Calculated properties

Cd₂NiO₄H₂ in R3̄m, rhombohedral was studied in HSE06, where its calculated band gap equals 2.3 eV.
Within HSE06, CrBe₃N₄ in Pmn2₁, orthorhombic is found to have a calculated band gap of 2.9 eV.
W₃RhYO₁₂ in R3̄, rhombohedral (start: HSE06) was studied in GW (G0W0 from HSE06), where its calculated band gap equals 5.0 eV.
Sb₂B₄O₁₂C₂ in P1, triclinic was studied in r²SCAN+rVV10, where its calculated band gap equals 2.9 eV.
Within HSE06, Cs4(CN)I3 in Cm is found to have a calculated band gap of 4.9 eV.
VPtSbS₆ in P2₁/m, monoclinic was studied in r²SCAN+rVV10, where its calculated band gap equals 0.1 eV.
Experiment gives SrB4O7 (Pmn21) an optical gap of 10.33 eV (orthorhombic Pmn21, optical absorption edge). Within HSE06, SrB4O7 in Pmn21 is found to have a calculated band gap of 9.2 eV.
Within HSE06, MoYBa₂O₆ in Fm3̄m, cubic is found to have a calculated band gap of 0.9 eV.